formula, space group, case, theory, remark, result, measured
InAlTe3(010), "Cc, #9", 6.4 Å film, r2SCAN+D3(BJ)-ATM, -, electron affinity 4.2 eV, -
YTi2Co3, P4/mmm, -, BEEF-vdW, doubtful: it includes the strain energy of another functional's geometry, formation energy -0.3 eV/atom, -
In2Au4SbBi, "I4/mmm, #139", "neutral In-site vacancy, 32-atom cell, from the pure elements", DFT-HSE06, doubtful: it includes the strain energy of another functional's geometry, formation energy 0.8 eV, -
cubic boron monoarsenide(110), "F-43m, #216", 22.0 Å film, DFT-r2SCAN, -, mean distance to the nearest neighbour 2.057 Å; distance between the film's outermost nuclei 20.64 Å; shortest distance between two atoms 2.000 Å, -
VNbO4(100), "P-42_1m, #113", 7.0 Å film, DFT-r2SCAN, -, ionization energy 5.6 eV, -
CaPtO3, P6322, -, DFT-PBEsol, -, volume 14 Å³/atom, CaPtO3 (Cmcm): volume = 11.40 Å³/atom (diffraction)
Cu2InAlTe4, "I-42m, #121", -, PET-OMat-S (machine-learned potential), -, bulk modulus 47 GPa, -
Ti3Ir2Pt(110), "P4/mmm, #123", 8.1 Å film, SOGGA, -, theoretical band gap 0.0 eV, -
Ir3Rh, "P4/mmm, #123", "neutral Ir-on-Rh antisite, 32-atom cell, Ir-rich", DFT-HSE06, doubtful: it includes the strain energy of another functional's geometry, formation energy -0.1 eV, -
Pt4B, "R-3m, #166", -, DFT-r2SCAN, -, lattice constant a 5.555 Å; lattice constant c 15.86 Å; density 18.60 g/cm³; mean distance to the nearest neighbour 2.268 Å; shortest distance between two atoms 2.145 Å, -
FeCoNi3, "Cmcm, #63", -, MEAM (force field), -, shear modulus (Hill average) 88.46 GPa; Young's modulus (Hill average) 230.1 GPa; Poisson's ratio (Hill average) 0.300; longitudinal speed of sound in a polycrystal 5.997 km/s; transverse speed of sound in a polycrystal 3.204 km/s; elastic Debye temperature 476.1 K, -
calcium pyroselenite, "C2/c, #15", "neutral O-site vacancy (site 3 of 3), 32-atom cell", DFT-r2SCAN, -, theoretical widest gap near the Fermi level 2.240 eV; theoretical gap between filled and empty levels 2.240 eV, -
BaZn2Sb2, P-3m1, "(10-11) surface, 10.5 Å film", MGGAC, -, theoretical band gap 0.8 eV, -
ordered CdSe0.2Te0.8, "I-4m2, #119", -, DD-RSH-CAM, -, theoretical widest gap near the Fermi level 1.496 eV; theoretical gap between filled and empty levels 1.496 eV, "CdSe0.2Te0.8 (alloy, F-43m): band gap = 1.43 eV (photoluminescence)"
RbK2SbBr6, "R3, #146", "O replacing Br (site 2 of 2), 1 in 18", DFT-HSE06, -, theoretical widest gap near the Fermi level 2.623 eV; theoretical gap between filled and empty levels 0.968 eV; net spin moment of the cell 1 μB; largest spin moment on one atom 0.189 μB, -
In3B3P5As, P3m1, "Si substituting for B (next to 3 As and 1 P), 1 in 9", DFT (LDA), -, density of states within about 0.4 eV of the Fermi level 0.125 states/eV per atom, -